Computed values

According to the Bethe-Salpeter equation for an X-ray absorption spectrum (on r2SCAN's bands), LiBe₅NOF₁₂ [P1, triclinic] has an O K-edge XANES first-peak cross section (BSE) of 9.18 Mb.
According to DFT (r2SCAN), LiLuF4 [P4/nbm] has a theoretical E_g of 7.53 eV. Measurements on LiLuF4 (scheelite, I41/a) find a band gap of 11.0 eV.
According to DFT (r2SCAN), Ni₉In₇Ga₂ [P6̄2m, hexagonal] has a phonon-limited electrical resistivity at 300 K in the lowest-resistivity direction of 3.64 μΩ·cm.
According to DFT (r2SCAN), Mg₂Zn₃Ga [P6₃/mmc, hexagonal] has a volume per atom of 16.4 Å³ per atom.
At the DFT (r2SCAN) level, Al2Rh4O9 [P321] (temperature: 300) shows a lattice thermal conductivity along the most conductive direction at 300 K (BTE, r2SCAN) of 20.21 W/m-K, a direction-averaged phonon thermal conductivity of the isotopically pure crystal at 300 K from the Boltzmann transport equation with r2SCAN of 19.45 W/m-K, a proportion of heat-carrying phonon scattering due to four-phonon interactions in an r2SCAN BTE calculation at 300 K of 1.7 %, a mean free path above which phonons carry half of the heat at 300 K (Boltzmann transport, r²SCAN) of 110.0 nm, a lattice thermal conductivity κ_a at 300 K from r2SCAN BTE calculations of 20.21 W/m-K and a lattice thermal conductivity along the b axis at 300 K (BTE, r2SCAN) of 20.21 W/m-K.
According to r2SCAN+rVV10, the (100) surface of Sb4O5Cl2 [P21/c] has a surface energy σ of 0.27 J/m².
According to DFT (r2SCAN), NaMo₃Te₃ [P6₃/m, hexagonal] has a volume per atom of 25.1 Å³ per atom.
According to DFT (r2SCAN), the (1 1 0) SnGe₂O₆ surface [Pbcn, orthorhombic] has a surface energy σ of 1.49 J/m².
According to r2SCAN+U, tusionite (MnSn(BO₃)₂) has a volume per atom of 10.1 Å³ per atom. Measurements on MnSn(BO3)2 (R-3) find a volume of 10.15 Å³/atom (diffraction).
At the DFT (r2SCAN) level, Zn₂Ge₅N₈ [Pmn2₁, orthorhombic] shows a shear modulus of 93 GPa and a Young's modulus of elasticity of 236 GPa.
At the r2SCAN+U level, BeFeSiO₄ [R3, rhombohedral] shows a crystal density of 3.47 g/cm^3 and an energy relative to the most stable decomposition products of 23 meV atom⁻¹.
At the DFT (r2SCAN) level, Y₂ThRu₆ [C2/c, monoclinic] shows a smallest principal value of the plasma frequency tensor of 2.57 eV, a highest Drude plasma frequency along any direction of 2.70 eV, a resistivity–mean free path product of 18.3 10⁻¹⁶ Ω m², a product of bulk resistivity and mean free path along the most favourable axis of 16.1 10⁻¹⁶ Ω m², a resistivity–mean free path product along the least favorable axis of 20.4 10⁻¹⁶ Ω m² and a Fermi velocity v_F of 2.40 10⁵ m/s.
At the DFT (r2SCAN) level, Zr₅S₈ [R3̄m, rhombohedral] shows a v_F (rms) of 5.87 10⁵ m/s, an unscreened plasma frequency along a of 3.75 eV, an unscreened plasma frequency along b of 3.75 eV and a c-axis plasma energy ħω_p of 3.47 eV.
At the DFT (r2SCAN) level, BeBO₃ [P2₁/c, monoclinic] shows a magnetic moment per atom of 0.00 μ_B/atom.
According to DFT (r2SCAN), Be₆TiGe₂O₁₂ [P1̄, triclinic] has a direction-averaged CLTE at 300 K (full QHA with r2SCAN) of 2.9 ppm/°C and a degree of cancellation of the positive thermal expansivity contribution by negative-γ phonon modes at T = 300 K (r2SCAN meta-GGA) of 15 %.
According to r2SCAN+U, nickel dichromate (NiCr₂O₇) [Pnma, orthorhombic] has a heat of formation of -1.54 eV per atom.
According to hybrid DFT (HSE06), Ga₄O₃(AsO₄)₂ [P1, triclinic] has a theoretical E_g of 4.01 eV.
At the r2SCAN+rVV10 level, cubic ZIS [Fd3̄m, cubic] shows a bulk elastic modulus of 82 GPa.
At the r2SCAN+rVV10 level, MgGeTe₂ [R3̄m, rhombohedral] shows a shear modulus of 33 GPa and a Young's modulus of elasticity of 82 GPa.
According to DFT (r2SCAN), tantalum disilicide (TaSi₂) [Fddd, orthorhombic] has a crystal density of 9.02 g/cm^3, an energy relative to the most stable decomposition products of 32 meV atom⁻¹, an E_coh per atom of 6.19 eV per atom and a total density of states (TDOS) at E_F of 0.23 per eV per atom. When TaSi2 (C40, P6222) is measured, the density is 9.1 g/cm³.
According to DFT (r2SCAN), PrHg₆ [P4/mmm, tetragonal] has a volume per atom of 26.1 Å³ per atom.
At the DFT (r2SCAN) level, Ba₂CuTe₄ [P4̄m2, tetragonal] (wavelength: 633, thickness: 10) shows a red–green coordinate a* of 29, a CIE b* of 8, a chroma in the L*a*b* color space of 30, a solar absorptance of a flat surface of 51 %, a luminous transmittance in daylight (10 nm film) of 84 % and a bandwidth of hyperbolic dispersion of 1.49 eV.
According to DFT (PBEsol), Ra₂Pd₂Au [Cmce, orthorhombic] has a magnetic moment per atom of 0.00 μ_B/atom.
According to r2SCAN+rVV10, KMoO2F [P3121] has a maximum local moment m_max of 1.10 μ_B, a magnetization of 0.00 T, a spin polarization ratio at the Fermi energy (absolute value) of 86 % and an E(lowest non-FM order) − E(FM) of -93 meV per magnetic atom.
At the DFT (r2SCAN) level, FeNiAs₆ [C2/m, monoclinic] shows a crystal density of 6.69 g/cm^3, an energy relative to the most stable decomposition products of -40 meV atom⁻¹, an E_coh per atom of 3.52 eV per atom and a total density of states (TDOS) at E_F of 0.01 per eV per atom.
According to DFT (r2SCAN), LiScZr₄Pt₄Sn₅ [R3m, rhombohedral] has a crystal density of 9.22 g/cm^3 and an E_coh per atom of 5.47 eV per atom.
According to DFT (r2SCAN), the (10-10) surface of Cs2PbF6 [P-3m1] has a surface energy σ of 0.19 J/m².
According to DFT (r2SCAN), the (0 1 1) Na₂BiInSe₄ surface [P2/c, monoclinic] has a surface energy σ of 0.19 J/m².
According to DFT (r2SCAN), Ta2B [P42/mnm] has a heat of formation of -0.36 eV per atom.
According to DFT (r2SCAN), Ca2BeN2 [I4/mmm] (temperature: 300) has a lattice thermal conductivity along the most conductive direction at 300 K (BTE, r2SCAN) of 15.53 W/m-K, a direction-averaged phonon thermal conductivity of the isotopically pure crystal at 300 K from the Boltzmann transport equation with r2SCAN of 14.97 W/m-K, a proportion of heat-carrying phonon scattering due to four-phonon interactions in an r2SCAN BTE calculation at 300 K of 8.0 %, a mean free path above which phonons carry half of the heat at 300 K (Boltzmann transport, r²SCAN) of 26.0 nm, a lattice thermal conductivity κ_a at 300 K from r2SCAN BTE calculations of 15.53 W/m-K and a lattice thermal conductivity along the b axis at 300 K (BTE, r2SCAN) of 15.53 W/m-K.
At the r2SCAN+rVV10 level, WReS3Br [P-1] shows a crystal density of 7.67 g/cm^3, an energy relative to the most stable decomposition products of 133 meV atom⁻¹, an E_coh per atom of 5.09 eV per atom and a total density of states (TDOS) at E_F of 0.15 per eV per atom.
According to hybrid DFT (HSE06), Ag₆GeSi₂O₉ [P2₁2₁2₁, orthorhombic] has a theoretical minimum direct band gap of 1.56 eV.